Computed values

HSE06 gives rhombohedral Mg<sub>2</sub>Zn<sub>2</sub>SeTe<sub>3</sub> in R3m a calculated E<sub>gap</sub> of 2.4 eV. WC predicts that B2 MnNi (+4.5% uniaxial strain along [111], other dimensions held) has a mean density of states in a window of roughly ±0.2 eV centred on E<sub>F</sub> of 0.776 states/eV per atom, a Fermi velocity averaged over the Fermi surface of 3.305 10⁵ m/s, a spin polarization around the Fermi energy of -57.18 % and a max. atomic spin moment m<sub>s</sub> of 3.538 μ_B. HSE06+BSE predicts that tetragonal K<sub>2</sub>NaBr<sub>3</sub> in I4/mmm has a binding energy E<sub>b</sub> of the lowest-energy direct exciton of 0.872 eV, a lowest optically allowed excitonic transition energy of 4.496 eV and a BSE refractive index at 589 nm of 1.830. HSE06 predicts that hexagonal NiVSi in P6<sub>3</sub>/mmc has a calculated E<sub>gap</sub> of 0.0 eV. PBEsol predicts that rhombohedral Cd<sub>3</sub>Mg<sub>2</sub>S<sub>5</sub> in R3m (+1.5% biaxial strain in the (0001) plane) has a total (electronic + ionic) dielectric constant of 9. PBEsol gives tetragonal Cu<sub>2</sub>AgSbTe<sub>4</sub> in I-42m (at 2 GPa) a mean atomic volume of 28 Å^3/atom. r²SCAN gives tetragonal ZrKCs<sub>2</sub>OH<sub>5</sub> in I4mm a frequency of the lowest Γ-point optical mode (negative values denote imaginary frequencies) of 57.64 cm-1, a mean high-frequency relative permittivity of 2.995, a n<sub>∞</sub> (orientational average) of 1.731 and an extraordinary minus ordinary refractive index of 0.006. PBEsol gives orthorhombic In<sub>2</sub>H<sub>2</sub>I<sub>3</sub>Br in Fmm2 a mean atomic volume of 30 Å^3/atom. PBEsol gives PbHf<sub>2</sub>C MAX phase (-0.75% biaxial strain in the (0001) plane) a mean atomic volume of 17 Å^3/atom. r²SCAN predicts that hexagonal TlIn<sub>2</sub>RbSe<sub>4</sub> in P-6m2 (+1% biaxial strain in the (10-10) plane) has a frequency of the lowest Γ-point optical mode (negative values denote imaginary frequencies) of 31.28 cm-1, a mean high-frequency relative permittivity of 7.625 and a n<sub>∞</sub> (orientational average) of 2.761. r²SCAN predicts that Hg3ZnTe4 in Pm (-2.4% uniaxial strain along [100]) has a frequency of the lowest Γ-point optical mode (negative values denote imaginary frequencies) of 11.03 cm-1. PBEsol gives orthorhombic AlY<sub>2</sub>Si<sub>2</sub> in Immm (remark: without LO-TO splitting) a maximum zone-center phonon frequency (no LO-TO splitting) of 373 cm-1. PET-OMat-S+D3(BJ) (machine-learned potential) predicts that rhombohedral ZnMgSSe in R3m (-2.4% biaxial strain in the (10-10) plane) has a mean atomic volume of 22 Å^3/atom. revPBE0 predicts that orthorhombic KCN in Pmmn has a mean atomic volume of 25 Å^3/atom. vdW-DF2 predicts that MgLiVO4 in Cmcm (at 10 GPa) has a mean atomic volume of 10 Å^3/atom. In the lab, MgLiVO4 (Cmcm) at ambient pressure shows a volume of 10.80 Å³/atom (293 K, diffraction). PBEsol predicts that orthorhombic PdYAs in Pnma has a bulk modulus B<sub>0</sub> of 122 GPa. optPBE-vdW gives orthorhombic Zn<sub>4</sub>HgS<sub>4</sub>Se in Imm2 a direction-averaged hole mass m<sub>h</sub> (harmonic mean) of 0.289 m_e. mBEEF predicts that trigonal Mg<sub>2</sub>CaP<sub>2</sub>O<sub>8</sub> in P-3 has an average electron effective mass of 0.54 m_e. HSE06 predicts that TiFeB2 in Amm2 has a formation energy from the elements of -0.6 eV per atom. r²SCAN predicts that Mg4SSe3 in Pm-3m (-0.5% uniaxial strain along [001]) has a density ρ of 3.872 g/cm3, a mean nearest-neighbor separation of 2.687 angstrom, a shortest bond length from Mg to its first coordination sphere of 2.687 angstrom, a d<sub>max</sub> from Mg to its first coordination shell of 2.703 angstrom and a mean ε<sub>trans</sub> of 0.116 %. r²SCAN predicts that SrGe4Se2S3 in Immm has a density ρ of 4.642 g/cm3, a mean nearest-neighbor separation of 2.742 angstrom, a cell length a of 3.981 angstrom, a cell length b of 5.647 angstrom, a unit-cell parameter c of 20.12 angstrom and a mean distance d<sub>avg</sub> of the 6 nearest atoms from the Ge site of 2.799 angstrom. evGW0@r²SCAN gives monoclinic CdMgTeS in Pm (+3.6% shear strain between [001] and [010]) a calculated E<sub>gap</sub> of 2.3 eV. r²SCAN predicts that CdPb2Se3 in P-3m1 (on the lattice of MgPb2Se3) has a mean nearest-neighbor separation of 2.947 angstrom and a mean distance d<sub>avg</sub> of the 6 nearest atoms from the Cd site of 2.858 angstrom. r²SCAN gives monoclinic HfCs<sub>2</sub>Br<sub>2</sub>I<sub>4</sub> in C2/m a mean atomic volume of 43 Å^3/atom. PET-OMat-S (machine-learned potential) gives monoclinic BiLa<sub>6</sub>PSe<sub>4</sub> in C2/m a formation energy from the elements of -1.8 eV per atom. r²SCAN+rVV10 predicts that SiC in P-6m2 (at 4 GPa) has a mean atomic volume of 13 Å^3/atom. Experiment gives SiC (24-layer polytype, R3m) at ambient pressure a volume of 10.37 Å³/atom (diffraction). PBEsol gives triclinic NbCsOBrCl<sub>3</sub> in P1 a frequency of the lowest Γ-point optical mode (negative values denote imaginary frequencies) of 39.34 cm-1, a mean high-frequency relative permittivity of 3.502 and a n<sub>∞</sub> (orientational average) of 1.871. EAM (force field) predicts that hexagonal CuTa in P-6m2 has a frequency of the lowest Γ-point optical mode (negative values denote imaginary frequencies) of 74.52 cm-1. r²SCAN predicts that rhombohedral Zn<sub>3</sub>Hg<sub>2</sub>S<sub>5</sub> in R3m (+2% uniaxial strain along [11-20]) has a mean atomic volume of 22 Å^3/atom. r²SCAN gives wurtzite CdS in P6<sub>3</sub>mc (-1.5% uniaxial strain along [1-100]) (remark: without LO-TO splitting) a maximum zone-center phonon frequency (no LO-TO splitting) of 297 cm-1. In experiments on CdS (F-43m), the highest zone-centre phonon is 246 cm⁻¹ (film, 4.1 nm, 100 K, in situ resonant Raman). MS2 gives cubic ZrSi in Fm-3m a formation energy from the elements of -0.6 eV per atom. As measured, ZrSi (FeB type, Pnma) has a formation enthalpy of -37 kcal/mol, or -0.802 eV/atom (298 K). PBEsol gives HfZrO in P3m1 a bulk modulus B<sub>0</sub> of 182 GPa.